Computed values

Fe6MgGe6 (space group P6/mmm); GGA-PBE; lattice constant a: 5.037 Å; lattice constant c: 8.055 Å [experiment: a = 5.067, c = 8.047 Å]
hexagonal DyH3O3; GGA-PBE; volume: 9 Å³ per atom [experiment: volume = 8.74 Å³/atom (diffraction)]
Ag2K3Rb3O2 (space group P-4m2); GGA-PBE; volume: 34 Å³ per atom
hexagonal Ge2Sb2Te5 (space group P-3m1), -3% biaxial strain in the (0001) plane, other dimensions held; HSE (remark: doubtful: the run may have ended in a false, metastable or unconverged electronic or spin state); computed band gap: 0.0 eV [experiment: unstrained Ge2Sb2Te5 (hexagonal, P-3m1): optical gap = 0.5 eV]
CdSn5O6 (space group Pmm2); PBE+D3(BJ); density of states within about 0.4 eV of the Fermi level: 0.127 states/eV per atom
InBN2 (space group Pmm2); rev-vdW-DF2; density: 5.099 g/cm³; mean distance to the nearest neighbour: 1.632 Å; lattice constant a: 5.607 Å; lattice constant b: 6.099 Å; lattice constant c: 5.854 Å; mean distance from the In site to its 3 nearest neighbours: 2.065 Å
V3Al3N8 (space group Pm); GGA-PBEsol; lattice constant a: 7.485 Å; lattice constant b: 3.175 Å; lattice constant c: 7.792 Å; density: 3.494 g/cm³; mean distance to the nearest neighbour: 1.802 Å; β of the conventional cell: 117.4 °
LuYO3 (space group P3m1), +3% biaxial strain in the (0001) plane; GGA-PBE; computed smallest direct gap: 3.966 eV
LaRh3 (space group R-3m), at 12 GPa; RPBE; volume: 18 Å³ per atom [experiment: LaRh3 (R-3m) at ambient pressure: volume = 18.06 Å³/atom (diffraction)]
Ca3PF3 (space group Pm-3m); r²SCAN; mean electron effective mass: 0.65 electron masses
TiSiC2 (space group P3m1); PET-MAD-S 1.6 (machine-learned potential); elastic constant C44: 76.51 GPa; Poisson's ratio (Hill average): 0.258; longitudinal speed of sound in a polycrystal: 9.555 km/s; transverse speed of sound in a polycrystal: 5.459 km/s; elastic Debye temperature: 795.9 K
Sn2GeSiO8 (space group I-4); GGA-PBE; formation energy: -1.8 eV per atom
SiGe11 (space group P3m1); GGA-PBEsol; formation energy: 0.0 eV per atom
Mg2Cd2SeTe3 (space group R3m); PET-MAD-S 1.6 (machine-learned potential); volume: 33 Å³ per atom
In3GaSe4 (space group Cm), +3.6% uniaxial strain along [010], other dimensions held; PET-OMat-S+D3(BJ) (machine-learned potential) (remark: without LO-TO splitting); highest zone-center phonon frequency: 243 cm⁻¹
PbGe7 (space group P3m1); GFN1-xTB (tight binding); shear modulus (Hill average): 23.20 GPa; Young's modulus (Hill average): 61.82 GPa; elastic constant C11: 90.52 GPa; elastic constant C12: 47.15 GPa; elastic constant C13: 42.56 GPa; elastic constant C33: 109.3 GPa
MgGePBi (space group R3m), at 4 GPa; GGA-PBE; lattice constant a: 3.508 Å; lattice constant c: 27.26 Å; density: 5.776 g/cm³; mean distance to the nearest neighbour: 2.553 Å; shortest distance from Mg to its first shell of neighbours: 2.498 Å; longest distance from Mg to its first shell of neighbours: 2.498 Å
InScN2 (space group Cm); GGA-PBEsol; volume: 12 Å³ per atom
Cd4SnSiO8 (space group F-43m); GGA-PBE; mean electron effective mass: 0.18 electron masses
ScTaFe2 (space group Fm-3m); SevenNet-l3i5 (machine-learned potential); formation energy: -0.2 eV per atom
AuIn3Ag3Sb (space group Pmm2); PET-OMAD-S (machine-learned potential) (remark: without LO-TO splitting); highest zone-center phonon frequency: 150 cm⁻¹
VPtNi (space group C2/c), -1.2% biaxial strain in the (001) plane; SevenNet-0 (machine-learned potential); energy relative to the unstrained cell: 4.208 meV/atom; mean in-plane stress, positive in tension: -4.476 GPa
FeSc2LaO6 (space group R3); PET-OMat-S (machine-learned potential); shear modulus (Hill average): 59.68 GPa; Young's modulus (Hill average): 157.4 GPa; elastic constant C11: 256.3 GPa; elastic constant C12: 129.2 GPa; elastic constant C13: 92.63 GPa; elastic constant C33: 190.3 GPa
CoMn (space group P-6m2), on the lattice of TiCo; LDA; net magnetic moment: 1.8 μB per atom